DFT results

PbSi4O9 [C2] by SCAN+rVV10 => calculated VBM–CBM gap 3.65 eV
C4H12Br2CuN20 [P4nc] by PBEsol+D3(BJ) => total magnetic moment per atom 0.03 μB per atom
MgTa2O6 [P42/mnm], +1.5% uniaxial strain along [110] by HSE => calculated minimum direct band gap 4.437 eV, orientationally averaged effective hole mass (harmonic average) 2.015 m₀, strain energy E_s 2.894 meV atom⁻¹, uniaxial normal stress (compression negative) 5.371 GPa; vs experimental value: unstrained MgTa2O6 (P42/mnm): band gap = 4.28 eV (absorption edge in optical transmission)
SrYMg4Pt2 [Amm2], +1% uniaxial strain along [100] by HSE03 => electronic density of states near the Fermi level (within about 0.2 eV) 0.478 states/eV per atom
CoNi2Cu3Sn6 [P3m1] by GGA-PBEsol => E_f -0.15 eV atom⁻¹
β-BaB2O4, +2% uniaxial strain along [0001], other dimensions held by GGA-PBEsol (remark: without LO-TO splitting) => maximum zone-center phonon frequency (no LO-TO splitting) 1515 1/cm
WRu2Co [Pmm2] by r2SCAN+rVV10 => E_f 0.05 eV atom⁻¹
Zr2Ni4GaSb [P-3m1], +2% uniaxial strain along [1-100] by HSE => mean atomic volume 15.1 Å³/atom
MoPt2 [Immm], +1% biaxial strain in the (010) plane by r²SCAN => mean atomic volume 15.3 Å³/atom; vs experimental value: unstrained MoPt2 (Immm): volume = 14.77 Å³/atom (diffraction)
Sr2Ir [C2/m] by HSE => electronic density of states near the Fermi level (within about 0.2 eV) 0.450 states/eV per atom, G_VRH 14.16 GPa, isotropic Young's modulus in the Voigt–Reuss–Hill (VRH) scheme 36.11 GPa, relative energy E_rel (reference: Fm-3m structure) -69.05 meV atom⁻¹, isotropic Poisson ratio (VRH) 0.275, longitudinal wave velocity of the polycrystalline aggregate 2.686 km/s
VSSe [Cm] by r2SCAN+D3(BJ) => mean distance d_avg of the 6 nearest atoms from the V site 2.421 Å
Fe [R-3m] by r2SCAN+rVV10 => calculated VBM–CBM gap 0.00 eV; vs experimental value: Fe (phase not stated): band gap = 0 eV (a metal, no gap)
CdHgZn4Se6 [P3m1] by evGW0@r2SCAN => calculated VBM–CBM gap 1.23 eV
Sn3Hf3C4Ge2 [P3m1], at 1 GPa by GGA-PBEsol => mean atomic volume 18.3 Å³/atom
CsSe3 [P-1], +2.4% uniaxial strain along [001], other dimensions held by TASK => calculated VBM–CBM gap 1.61 eV
Li2CaAsP [Cm] by WC (remark: doubtful: it includes the strain energy of another functional's geometry) => E − E(I4mm ordering) -4.096 meV atom⁻¹